First-principles data

Within GGA-PBEsol, orthorhombic Bi₂OTe₂ (#36) is found to have a mean atomic volume of 28.1 Å3/atom. In the lab, unstrained V2O3 (R-3c) shows a volume of 9.86 Å³/atom (diffraction). Within HSE, rhombohedral vanadium sesquioxide (biaxial ε∥ = -1.2%, (101̄0) plane) is found to have a mean atomic volume of 10.0 Å3/atom. Within r²SCAN+D4, tetragonal ordered MgSe₀.₅S₀.₅ (#129) (2/2 SL) is found to have a mean atomic volume of 18.8 Å3/atom. tetragonal In₂AlNAs₂ (#119) (biaxial ε∥ = +0.5%, (001) plane) was studied in MS1, where its mean atomic volume equals 22.1 Å3/atom. In experiments on TlPF6 (Pa-3), the volume is 15.64 Å³/atom (diffraction). rhombohedral thallium hexafluorophosphate (#148) was studied in DFT-LDA, where its mean atomic volume equals 13.1 Å3/atom. rhombohedral CsBrF₂ (#166) was studied in OFR2, where its mean atomic volume equals 22.5 Å3/atom. Within r²SCAN+D3(BJ)+SOC, Na5CuSbAs (R3m) is found to have a mean atomic volume of 23.6 Å3/atom. orthorhombic CdBe₃SeTe₃ (#38) was studied in r²SCAN, where its mean atomic volume equals 24.1 Å3/atom. tetragonal AlAgCu₂ (#99) was studied in optB86b-vdW, where its mean atomic volume equals 13.8 Å3/atom. Within DFT-LDA, Rb2MgGeTe4 (I-42m) (-0.8% biaxial strain in the (100) plane) is found to have a mean atomic volume of 32.4 Å3/atom. Measurements on unstrained SnSe (Fm-3m) find a volume of 27.27 Å³/atom (diffraction). Within GGA-PBEsol, NaCl-type tin selenide (under uniaxial strain of +2.4% in the [110] direction) is found to have a mean atomic volume of 26.5 Å3/atom. tetragonal MoFe₂ScN (#123) was studied in GGA-PBEsol (remark: not the ground state), where its mean atomic volume equals 12.2 Å3/atom. CaIn4BiSb (Cm) was studied in vdW-DF3-opt2, where its mean atomic volume equals 27.7 Å3/atom. orthorhombic Li₂AgAuSnS₄ (#23) was studied in TM, where its mean atomic volume equals 20.4 Å3/atom. Within r²SCAN, trigonal ordered Al₀.₅Ga₀.₅N (#156) (3/3 SL) is found to have a mean atomic volume of 10.9 Å3/atom. Within r²SCAN, Y2Sc2SeS3 (Pm) is found to have a mean atomic volume of 20.3 Å3/atom.